DFT results

crystal & space group & case & experiment & functional & remark & result \\
\hline
InGa$_3$O$_6$ & #8 & - & - & PBE & - & shortest center-to-vertex distance in the In coordination polyhedron 2.019 Å; first-shell In bond distance (max.) 2.059 Å \\
TaSbO$_5$ & #107 & - & - & PBE & - & calculated band gap 1.78 eV \\
TiPt3Si3Ge & Pm & +1% uniaxial strain along [010] & - & PBEsol & - & near-Fermi-level density of states (DOS, window half-width ≈ 0.2 eV) 0.543 states/eV per atom \\
K2ReF4Cl2 & P4/mmm & - & - & PBE & - & ΔE$_f$ -1.65 eV/atom \\
rhombohedral Al$_4$C$_3$ & - & - & highest zone-centre phonon 864 cm⁻¹ (the highest of six Raman-active modes, at room temperature, by Raman spectroscopy, on a powder) & SevenNet-l3i5 (machine-learned potential) & without LO-TO splitting & top zone-centre optical mode 824 cm^-1 \\
hexagonal close-packed Li & - & - & - & PBE & without LO-TO splitting & top zone-centre optical mode 314 cm^-1 \\
ZrW$_5$N$_6$ & #162 & - & - & PET-OMat-S (machine-learned potential) & - & C$_{44}$ 272.6 GPa \\
BiSbSeTe$_2$ & - & freestanding sheet, +3.2% in-plane uniaxial strain perpendicular to the shortest lattice vector, other dimensions fixed & - & PBE & - & hole effective mass (harmonic mean over directions) 0.528 m_e; strain-induced change in total energy 6.039 meV atom⁻¹; uniaxial stress (tension positive) 1.883 N/m \\